Calculated properties

Calculations on ordered PtGe₀.₅Si₀.₅ in Pmc2₁ with MACE-MPA-0 (machine-learned potential) yield a polycrystalline shear modulus in the Voigt-Reuss-Hill approximation of 52.47 GPa and a VRH-averaged elastic modulus E of 142.4 GPa. With PET-OMAD-S (machine-learned potential), we obtain for TiSiC₂ in P6₃mc a polycrystalline shear modulus in the Voigt-Reuss-Hill approximation of 78.53 GPa, a VRH-averaged elastic modulus E of 205.6 GPa, a C11 of 318.6 GPa, a C12 of 114.1 GPa, a C13 of 103.3 GPa and a C33 of 336.8 GPa. Calculations on ordered Zn₀.₅Hg₀.₅I₂ in P4̄m2 with PET-OMat-S+D3(BJ) (machine-learned potential) yield a polycrystalline shear modulus in the Voigt-Reuss-Hill approximation of 6.91 GPa, a VRH-averaged elastic modulus E of 17.91 GPa, a C11 of 37.18 GPa, a C12 of 3.18 GPa, a C13 of 10.25 GPa and a C33 of 16.12 GPa. Calculations on InMn₆GeC₂ in P4/mmm with MACE-MPA-0 (machine-learned potential) yield a polycrystalline shear modulus in the Voigt-Reuss-Hill approximation of 77.17 GPa, a VRH-averaged elastic modulus E of 194.3 GPa, a C11 of 251.7 GPa, a C12 of 79.21 GPa, a C13 of 73.82 GPa and a C33 of 250.9 GPa. With CHGNet 0.3.0 (machine-learned potential), we obtain for NbGaO₂Se₂ in Cmmm a polycrystalline shear modulus in the Voigt-Reuss-Hill approximation of 24.80 GPa, a VRH-averaged elastic modulus E of 67.67 GPa, a ν (Hill average) of 0.364, a polycrystalline P-wave velocity of 4.488 km s⁻¹, a v_t (polycrystal) of 2.073 km s⁻¹ and a Θ_D (elastic) of 270.9 K. Calculations on body-centered cubic barium with PET-OMAD-S (machine-learned potential) yield a polycrystalline shear modulus in the Voigt-Reuss-Hill approximation of 5.43 GPa, a VRH-averaged elastic modulus E of 13.06 GPa, a C11 of 13.60 GPa, a C12 of 4.19 GPa, a C44 of 5.98 GPa and a ν (Hill average) of 0.203. Measurements on it find a shear modulus of 4.9 GPa (bcc), a Young's modulus of 12.4 GPa (BCC, 298 K), a C11 of 12.6 GPa (single crystal), a C12 of 8 GPa (single crystal), a C44 of 9.5 GPa (300 K, inelastic neutron scattering) and a Poisson's ratio of 0.28 (A2, 298 K). Calculations on IrRuNa₄O₆ in C2 with MACE-MPA-0 (machine-learned potential) yield a polycrystalline shear modulus in the Voigt-Reuss-Hill approximation of 45.03 GPa and a VRH-averaged elastic modulus E of 115.4 GPa. With MACE-MPA-0 (machine-learned potential), we obtain for CrHf₃N₄ in C2/m a polycrystalline shear modulus in the Voigt-Reuss-Hill approximation of 97.87 GPa, a VRH-averaged elastic modulus E of 255.0 GPa, a ν (Hill average) of 0.303, a polycrystalline P-wave velocity of 5.343 km s⁻¹, a v_t (polycrystal) of 2.841 km s⁻¹ and a Θ_D (elastic) of 424.8 K.